{"compound": "Sr-Cu-Al compound Sr4Cu2Al3", "space_group": "C2/m, No. 12", "system": "(010) facet, 8.0 Å film", "method": "optPBE-vdW", "DOS near EF (about ±0.2 eV) [states/eV per atom]": 0.728}
{"compound": "Ti2NbVO8", "space_group": "Imm2", "system": "(010) surface, 9.8 Å film", "method": "LDA", "magnetic moment per atom [Bohr magnetons per atom]": 0.17}
{"compound": "magnesium cadmium selenide Mg2CdSe3", "space_group": "Cc, No. 9", "system": "arsenic atom occupying a selenium lattice site (AsSe) (site 3 of 3), 5.56% As", "method": "optB88-vdW", "total magnetic moment per cell [μB]": 0.999, "largest single-site spin moment (m_max) [μB]": 0.280}
{"compound": "K2NaNbO4", "space_group": "I-4", "system": "(100) surface, 8.6 Å film", "method": "HSE06", "remark": "doubtful: it includes the strain energy of another functional's geometry", "specific surface energy [J/m2]": 0.41}
{"compound": "NaC", "space_group": "Immm", "system": "Li substituting for Na, 1 in 16", "method": "HSE06", "remark": "doubtful: it includes the strain energy of another functional's geometry", "substitutional energy [eV]": -0.17}
{"compound": "scandium aluminum nitride ScAl3N4", "space_group": "Amm2, No. 38", "system": "neutral aluminum vacancy (VAl) (site 1 of 2), 64-atom cell, from the pure elements", "method": "SevenNet-0 (machine-learned potential)", "formation enthalpy [eV]": 7.91}
{"compound": "manganese bismuth sulfide MnBiS2", "space_group": "C2/m, No. 12", "method": "PBEsol", "incompressibility [GPa]": 83}
{"compound": "Mg2Zn3Se4Te", "space_group": "R3m, No. 160", "system": "(11-20) facet, 8.2 Å film", "method": "HSEsol+SOC", "remark": "doubtful: it includes the strain energy of another functional's geometry", "specific surface energy [J/m2]": 0.36}
{"compound": "H3CdSI3", "space_group": "P1, No. 1", "method": "rVV10", "CBM effective mass [m₀]": 0.25}
{"compound": "PbSnO3", "space_group": "C2/m", "system": "(100) surface, 12.5 Å film", "method": "HSE06", "calculated minimum direct band gap [eV]": 3.182, "experiment": "bulk PbSnO3 (Fd-3m): band gap 2.8 eV (powder, UV-vis diffuse reflectance)"}
{"compound": "magnesium vanadium iron oxide Mg6VFeO8", "space_group": "P4/mmm, No. 123", "system": "neutral oxygen vacancy (Vac(O)) (next to 1 Fe, 4 Mg and 1 V), 32-atom cell, from the pure elements", "method": "r2SCAN", "remark": "doubtful: the run may have ended in a false, metastable or unconverged electronic or spin state", "formation enthalpy [eV]": 6.12}
{"compound": "WMoSSe3", "system": "In substituting for W in a sheet, 1 in 6", "method": "PBEsol", "largest single-site spin moment (m_max) [μB]": 0.106}
{"compound": "Pb2SSe", "space_group": "P4mm", "method": "HSE06", "calculated width of the largest electronic gap close to EF [eV]": 0.822, "calculated energy of the lowest unoccupied state relative to the highest occupied state [eV]": 0.822, "experiment": "PbS0.5Se0.5 (alloy, Fm-3m): band gap 0.33 eV (300 K)"}
{"compound": "Y-Co-Ga compound Y2Co2Ga", "space_group": "C2/c, No. 15", "method": "r2SCAN", "V/N [Å³ per atom]": 18.3}
{"compound": "Rh-In compound RhIn5", "space_group": "I4/mcm, No. 140", "system": "magnesium atom occupying an indium lattice site (MgIn) (10-fold site), 1 in 20", "method": "HSE12", "DOS near EF (about ±0.4 eV) [states/eV per atom]": 0.358}
{"compound": "hafnium nickel germanide Hf2NiGe2", "space_group": "C2/m, No. 12", "system": "(010) facet, 5.9 Å film", "method": "MACE-MPA-0 (machine-learned potential)", "specific surface energy [J/m2]": 1.89}
{"compound": "Ta-Mo compound Ta3Mo2", "space_group": "I4/mmm, No. 139", "system": "vanadium atom occupying a molybdenum lattice site, 1 in 10", "method": "r2SCAN", "substitutional energy [eV]": 0.50}
{"compound": "gallium aluminum nitride Ga3AlN4", "space_group": "Fmm2, No. 42", "system": "neutral nitrogen vacancy (VN) (site 1 of 4), 32-atom cell", "method": "HSE06", "mean outward NN displacement Δr around the defect [Å]": -0.036, "maximum atomic displacement in the host lattice [Å]": 0.133}
{"compound": "PrNiGe2", "space_group": "Cmcm", "method": "PBEsol", "magnetic moment per atom [Bohr magnetons per atom]": 0.52, "experiment": "saturation moment per atom 0.6375 μB (along b, 5 K, SQUID magnetometry at 5 T along the easy b axis)"}
{"compound": "vanadium tungsten silicide VW2Si6", "space_group": "C222, No. 21", "system": "neutral vanadium vacancy (Vac(V)), 36-atom cell", "method": "r²SCAN+SOC", "DOS near EF (about ±0.4 eV) [states/eV per atom]": 0.283}
{"compound": "Mg3La", "space_group": "P63/mmc", "system": "(0001) surface, 7.9 Å film", "method": "r2SCAN", "vacuum work function [eV]": 3.26}
{"compound": "Co9B2Ge4", "space_group": "I-42m, No. 121", "system": "neutral boron vacancy (VB), 30-atom cell", "method": "r2SCAN", "DOS near EF (about ±0.4 eV) [states/eV per atom]": 0.646, "spin polarization near the Fermi level [%]": -41.29, "total magnetic moment per cell [μB]": 17.36, "largest single-site spin moment (m_max) [μB]": 1.355}
{"compound": "Pb3SSe2", "space_group": "P21/m, No. 11", "system": "(010) facet, 8.5 Å film", "method": "HSE06", "calculated minimum direct band gap [eV]": 1.900}
{"compound": "LiO2Cl", "space_group": "P42/ncm, No. 138", "system": "freestanding sheet, 2 layers", "method": "GW (G0W0 from PBEsol)", "remark": "doubtful", "calculated minimum direct band gap [eV]": 6.562}
{"compound": "magnesium indium chloride MgInCl3", "space_group": "Pm-3m, No. 221", "system": "neutral chlorine-on-indium antisite defect (ClIn), 40-atom cell", "method": "PBEsol", "remark": "doubtful: the moment doesn't fit the electron count, so bands are partly filled on this k-mesh", "total magnetic moment per cell [μB]": 1.068, "largest single-site spin moment (m_max) [μB]": 0.663}
{"compound": "Sc4Ru3Si", "space_group": "P4/mmm", "method": "HSE06", "DOS near EF (about ±0.2 eV) [states/eV per atom]": 0.420}
{"compound": "Co-Pd-Ni compound Co2Pd2Ni5", "system": "thin film exposing the (100) face, about 10 Å thick (on the ordered crystal's own axes)", "method": "BEEF-vdW", "calculated band-gap energy [eV]": 0.00}
{"compound": "Ba2SrSeO6", "space_group": "Fm-3m", "method": "r2SCAN", "a-axis lattice constant [Å]": 8.378}
{"compound": "Ti2Mn4Al3", "space_group": "P-3m1", "system": "neutral Ti vacancy, 36-atom cell, from the pure elements", "method": "PBEsol", "formation enthalpy [eV]": 3.42}
{"compound": "D022 TaAl3", "space_group": "I4/mmm, No. 139", "system": "palladium atom occupying a tantalum lattice site (PdTa), 1 in 9", "method": "r2SCAN", "a-axis lattice constant [Å]": 3.847, "lattice parameter c [Å]": 8.445, "⟨d⟩ from the doped site to its 12 NNs [Å]": 2.804, "relative change in mean atomic volume [%]": -0.089}
{"compound": "Mn2FeAl", "space_group": "F-43m", "system": "neutral Mn-on-Fe antisite, 32-atom cell, from the pure elements", "method": "MACE-MPA-0 (machine-learned potential)", "formation enthalpy [eV]": 0.08}
{"compound": "silver mercury aluminum telluride AgHg2AlTe4", "space_group": "I-42m, No. 121", "method": "PBEsol", "remark": "doubtful: the gap is so narrow that the bands may be crossed or inverted", "calculated band-gap energy [eV]": 0.13}